First-principles data

compound & symmetry & case & measured & theory & remark & atomic volume [A^3/atom] \\
\hline
YAuPb & #194 & - & YAuPb (F-43m): volume 25.39 Å³/atom (diffraction) & DFT (PBEsol) & - & 23.5 \\
La$_{2}$FeZnO$_{6}$ & #148 & - & - & DFT (r2SCAN) & - & 11.9 \\
GeSiC & #46 & at 3 GPa & - & GFN1-xTB (tight binding) & doubtful: it relaxed to a cell whose proportions differ from the given one's by over 8% & 14.1 \\
Nb$_{3}$Mo$_{2}$VC$_{2}$N$_{4}$ & #8 & - & - & r2SCAN+rVV10 & - & 10.4 \\
EuPtAl$_{2}$ & #63 & - & - & DFT (PBEsol) & - & 20.0 \\
alpha-Sr2VO4 & I4/mmm & - & volume 13.22 Å³/atom (diffraction) & SevenNet-0 (machine-learned potential) & - & 13.7 \\
TaV$_{2}$Rh$_{3}$Ni$_{6}$ & #12 & +4.5% biaxial strain in the (100) plane & - & DFT (PBEsol) & - & 12.7 \\
SrAuGe$_{2}$ & #63 & - & - & PET-MAD-S 1.6 (machine-learned potential) & - & 22.9 \\
alpha-strontium monoaluminate & - & -1% biaxial strain in the (100) plane & unstrained SrAl2O4 (P21): volume 13.71 Å³/atom (diffraction) & DFT (PBEsol) & - & 13.5 \\
Ca$_{2}$ScTaO$_{6}$ & #123 & - & - & DFT (PBEsol) & - & 12.8 \\
rhombohedral lithium nickel dioxide & - & at 8 GPa & - & DFT (PBEsol) & - & 7.8 \\
MgZn$_{4}$S$_{3}$Se$_{2}$ & #160 & - & - & DFT (PBEsol) & - & 21.1 \\
Cu$_{2}$HgGeS$_{4}$ & #5 & - & Cu2HgGeS4 (I-42m): volume 19.84 Å³/atom (diffraction) & MACE-MPA-0 (machine-learned potential) & - & 20.6 \\
CaB$_{2}$S$_{4}$ & #87 & - & - & PET-MAD-S 1.6 (machine-learned potential) & - & 18.8 \\
MnGaAl & P42/mmc & - & - & BEEF-vdW & - & 16.2 \\
V$_{4}$AuAlB$_{2}$ & #187 & - & - & DFT (PBEsol) & - & 12.4 \\